Compound; Symmetry; System; Theory; Remark; top zone-centre optical mode [cm^-1]; observed
Pb5CdS6; C2/m; -; SevenNet-0 (machine-learned potential); without LO-TO splitting; 245; -
MoFeNi2P2; Amm2; -; SevenNet-0 (machine-learned potential); without LO-TO splitting; 384; -
intermetallic PtAu; P4/mmm; +1% biaxial strain parallel to (110); EAM (force field); without LO-TO splitting; 138; -
stannite-type Cu2ZnGeTe4; -; -; PET-OMat-S (machine-learned potential); without LO-TO splitting; 213; -
TaSiC2; R3m; -; GGA-PBEsol; without LO-TO splitting; 721; -
aluminum chloride (AlCl3); -; two-dimensional structure, strained +1% along both in-plane axes; GGA-PBE; without LO-TO splitting; 467; -
Ca3Ag3P2As; P-6; -; GGA-PBEsol; without LO-TO splitting; 268; -
low quartz (SiO2); -; -; GGA-PBEsol; without LO-TO splitting; 1140; highest zone-centre phonon = 1157 cm⁻¹ (1.5 K, infrared reflectivity fit)
iridium tin oxide (IrSnO4); Cmmm; -; MACE-MPA-0 (machine-learned potential); without LO-TO splitting; 682; -
cerium tin oxide (Ce3SnO8); C2/m; -; MACE-MPA-0+D3(BJ) (machine-learned potential); without LO-TO splitting; 561; -
Sb2Te3; -; two-dimensional structure, strained +0.5% along both in-plane axes; PET-OMAD-S+D3(BJ) (machine-learned potential); without LO-TO splitting; 182; -
bismuth ruthenium oxide (BiRuO3); R3c; -; GGA-PBE; without LO-TO splitting; 520; -